Calculated properties

1. ScAlN2 [Pna21]: r2SCAN meta-GGA hydrostatic piezoelectric coefficient 14.5 pC/N, least principal strain coefficient in a field along the polar axis -19.9 pC/N, largest piezoelectric shear coefficient 52.8 pC/N, largest coupling of a shear thickness vibration 41.1 %, sensing figure of a clamped film 18.5 GV/m
2. C11b niobium disilicide: r2SCAN meta-GGA bulk modulus 180 GPa [lab value: NbSi2 (P6222): bulk modulus 191.5 GPa (single crystal, resonant ultrasound spectroscopy)]
3. Ca3YO4 [I4/mmm]: r2SCAN meta-GGA bulk modulus 128 GPa
4. NaCuO2 [C2/m], temperature: 300: Boltzmann equation in PET-MAD, on a structure that the potential relaxed and DFT didn't mean lattice thermal conductivity at 300 K by the Boltzmann equation in a learned potential 16.81 W/(m K), lattice thermal conductivity in its best direction at 300 K by the Boltzmann equation in a learned potential 34.92 W/(m K), lattice thermal conductivity in its worst direction at 300 K by the Boltzmann equation in a learned potential 5.81 W/(m K), ratio of the best direction's lattice thermal conductivity to the worst's at 300 K by the Boltzmann equation in a learned potential 6.00, mean lattice thermal conductivity with one isotope of each element at 300 K by the Boltzmann equation in a learned potential 16.94 W/(m K), mean width of the phonons, as a share of their frequency, at 300 K by the Boltzmann equation in a learned potential 2.05 %
5. Cs2PbGe [R3]: HSE06 hybrid DFT theoretical least direct gap 1.49 eV
6. BiTaO4 [Pnna]: HSE06 hybrid DFT theoretical least direct gap 4.57 eV, theoretical band gap with spin-orbit coupling 4.27 eV, density 9.04 g/cm³, energy above competing phases -34 meV/atom [lab value: BiTaO4 (phase not stated): band gap 2.7 eV, density 9.149 g/cm³ (from XRD lattice parameters); BiTaO4 (P-1): band gap 3.06 eV (powder, UV-vis diffuse reflectance)]
7. Y2MgAg6 [I4/mmm]: r2SCAN meta-GGA root-mean-square Fermi velocity 7.11 10⁵ m/s, plasma frequency along a 5.03 eV, plasma frequency along b 5.03 eV, plasma frequency along c 4.13 eV
8. Cu3Ti3O8 [C2/m]: r2SCAN+U shear modulus 52 GPa, Young's modulus 140 GPa
9. Ca2UO5 (dicalcium uranate) [P21/c]: GGA-PBEsol formation energy -3.21 eV/atom
10. zinc-blende cadmium telluride [F-43m], temperature: 300: r2SCAN+rVV10 lattice thermal conductivity in its best direction at 300 K by the Boltzmann equation in r2SCAN 5.60 W/(m K), mean lattice thermal conductivity with one isotope of each element at 300 K by the Boltzmann equation in r2SCAN 5.74 W/(m K), share of the heat-carrying phonons' scattering that is by four-phonon collisions in r2SCAN with dispersion forces at 300 K 35 %, free path beyond which half of the heat is carried at 300 K by the Boltzmann equation in r2SCAN 165.0 nm, lattice thermal conductivity along a at 300 K by the Boltzmann equation in r2SCAN 5.60 W/(m K), lattice thermal conductivity along b at 300 K by the Boltzmann equation in r2SCAN 5.60 W/(m K) [lab value: thermal conductivity 5.9 W/(m K) (300 K)]
11. TaVP4 [Cm]: r2SCAN, with independent particles film's extinction coefficient k at 365 nm 2.37, film's refractive index n at 365 nm 4.09
12. GeSiB23As23 [P3m1], temperature: 300: r2SCAN+rVV10 share of the heat-carrying phonons' scattering that is by four-phonon collisions at 300 K by the Boltzmann equation in r2SCAN 13.5 %, free path beyond which half of the heat is carried at 300 K by the Boltzmann equation in r2SCAN 510.2 nm